DFT results

At the SevenNet-l3i5 (machine-learned potential) level, chalcopyrite cadmium germanium arsenide (remark: without LO-TO splitting) shows a highest Γ-point phonon frequency of 230 cm^-1. When CdGeAs2 (I-42d) is measured, the highest zone-centre phonon is 273.7 cm⁻¹ (room-temperature micro-Raman).
According to WC, La3MoO6 (space group R-3) (remark: not the ground state; doubtful: it includes the strain energy of another functional's geometry) has a ΔEf of -3.11 eV per atom.
At the r2SCAN level, MgBa3O (space group Pm-3m, No. 221) shows a Poisson's ratio (Voigt–Reuss–Hill average) of 0.311, a polycrystalline longitudinal sound velocity of 3.245 km/s, a shear sound speed (polycrystalline) of 1.699 km/s and a θD from elastic constants of 173.1 K.
According to HSE06+D3(BJ), SAt (space group P-1, No. 2) has a computed Eg (direct) of 2.189 eV.
According to r²SCAN+D3(BJ), ScGeTe3 (space group P-31m, No. 162) has an average electron effective mass of 0.50 m0.
According to MACE-MPA-0+D3(BJ) (machine-learned potential), CdLiCsTe2 (space group I-4m2, No. 119) has an atomic volume of 33.4 Å3/atom.
At the MACE-MPA-0 (machine-learned potential) level, In5Al3P8 (space group Cm) shows a lowest zone-centre optic mode frequency (negative when imaginary) of 51.85 cm^-1.
At the HISS level, GaRuMg (space group Pmmm, No. 47) shows a bulk modulus of 115 GPa.
At the MACE-MPA-0 (machine-learned potential) level, IrLaGe (space group P63/mmc, No. 194) (remark: without LO-TO splitting) shows a highest Γ-point phonon frequency of 208 cm^-1.
At the r2SCAN level, AlBN2 (space group P3m1) (+1% biaxial strain in the (0001) plane, other dimensions held) shows a computed Eg (direct) of 5.466 eV.
At the PBEsol level, CuScHf (space group I4mm, No. 107) (remark: doubtful) shows a resistivity ρ at 300 K of 105.4 uOhm cm.
According to PBEsol, Sc2IrPd (space group P4/mmm) has a C13 of 128.2 GPa, a C33 of 189.5 GPa, a C44 of 65.47 GPa, a Poisson's ratio (Voigt–Reuss–Hill average) of 0.345, a polycrystalline longitudinal sound velocity of 4.738 km/s and a shear sound speed (polycrystalline) of 2.303 km/s.
According to PET-MAD-S 1.6 (machine-learned potential), Mg4S2SeTe (space group P4mm, No. 99) has a ΔEf of -1.41 eV per atom.
According to r2SCAN, CsO2Cl (space group Cmcm) has a unit-cell parameter a of 6.570 Å, a length of lattice vector b of 6.641 Å, a unit-cell edge length c of 8.476 Å, a density of 3.599 g/cc and a ⟨dNN⟩ of 1.961 Å.
At the PBEsol level, Ag4SeS3 (space group Pm, No. 6) (remark: doubtful: the cell and its end members may not have kept one structure) shows a ΔE_mix vs. C2/m AgSe and C2/m AgS of 3.624 meV per atom.
At the PBEsol level, ilmenite-type magnesium titanate (-3% strain applied along the [0001] axis) (remark: without LO-TO splitting) shows a highest Γ-point phonon frequency of 708 cm^-1. In the lab, unstrained MgTiO3 (R-3) shows a highest zone-centre phonon of 714 cm⁻¹ (powder, 293 K, Raman spectroscopy).
At the rSCAN level, NbZr2HfN4 (space group Pmmm, No. 47) shows a computed bandgap of 0.00 eV.
According to HSE06, silver(I) fluoride (space group P63/mmc, No. 194) (remark: doubtful: it relaxed to a cell whose proportions differ from the given one's by over 8%) has an atomic volume of 15.2 Å3/atom. When AgF (Fm-3m) is measured, the volume is 14.89 Å³/atom (diffraction).
At the HSE06 level, TiZrSr2O6 (space group C2/m, No. 12) shows an atomic volume of 12.8 Å3/atom.
According to PBEsol, AlNb4C2As (space group P-6m2, No. 187) has a resistivity ρ at 300 K of 20.9 uOhm cm.
According to r²SCAN+D3(BJ), TiS2 (space group P63mc) (remark: without LO-TO splitting) has a highest Γ-point phonon frequency of 403 cm^-1.
According to r²SCAN+D3(BJ), tungsten thiotetrachloride (space group P-1, No. 2) (P = 1.5 GPa) has a unit-cell parameter a of 5.880 Å, a length of lattice vector b of 6.688 Å, a unit-cell edge length c of 7.968 Å, a density of 4.196 g/cc, a ⟨dNN⟩ of 2.227 Å and a smallest first-neighbour distance of sulfur of 2.080 Å. In the lab, WSCl4 (P-1) shows a = 6.092 Å (single crystal, single-crystal X-ray diffraction, on the paper's own axes). In the lab, WSCl4 (P-1) at ambient pressure shows a density of 3.76 g/cm³ (single crystal, X-ray density, X-ray diffraction).
According to r2SCAN, CdAgLaSb2 (space group P3m1, No. 156) (shear strain of +4.5% between the [11-20] and [1-100] directions) (remark: without LO-TO splitting) has a highest Γ-point phonon frequency of 143 cm^-1.
According to TASK, GaSb2O4Br (space group P4/mmm, No. 123) (using the InSb2O4Br cell parameters) has an E_onset (α = 10 μm⁻¹) of 3.798 eV, a 589 nm reflectivity of 15.99 %, a RI at 589 nm of 2.332, an imaginary part of the refractive index at 589 nm of 0.000, a RI at 193 nm of 2.973 and an imaginary part of the refractive index at 193 nm of 1.907.
According to PBEsol, Zr4Nb4SiGe3 (space group I4mm) has an atomic volume of 18.1 Å3/atom.
According to PBEsol, Au2Ca2AsP (space group C2/m, No. 12) has an atomic volume of 21.0 Å3/atom.
According to HSE06, Fe3MoSi2 (space group P4/mmm, No. 123) has an atomic volume of 10.8 Å3/atom.
At the revTPSS level, AlZr2 (space group I4/mmm, No. 139) (using the Ti2Al cell parameters) shows a density of states N(E) averaged over approximately EF ± 0.2 eV of 0.727 states/eV per atom and an avg. Fermi velocity vF of 4.332 10⁵ m/s.
At the PBEsol level, AgScO2 (space group P63/mmc, No. 194) shows a lowest zone-centre optic mode frequency (negative when imaginary) of 38.00 cm^-1, a lattice thermal conductivity at 300 K, averaged over x, y and z of 20.67 W/m-K, an in-plane (⊥ c) lattice thermal conductivity at 300 K of 16.89 W/m-K, a lattice thermal conductivity parallel to c (300 K) of 28.23 W/m-K and a direction-averaged lattice contribution to the thermal conductivity at 300 K with every element isotopically pure of 20.75 W/m-K.
According to PBEsol, indium(III) sulfide (space group I41md, No. 109) (remark: without LO-TO splitting) has a highest Γ-point phonon frequency of 344 cm^-1. As measured, In2S3 (beta, I41/amd) has a highest zone-centre phonon of 368 cm⁻¹ (300 K, Raman).
At the HSE06 level, half-Heusler PdScSb shows a computed bandgap of 0.47 eV. Measurements on PdScSb (F-43m) find a band gap of 0.23 eV.
At the r2SCAN level, Al5InSb6 (space group C222, No. 21) shows a density of 4.473 g/cc, a ⟨dNN⟩ of 2.687 Å, a unit-cell parameter a of 6.238 Å, a length of lattice vector b of 18.70 Å, a unit-cell edge length c of 6.238 Å and an average Sb-site bond length (4 nearest neighbors) of 2.701 Å.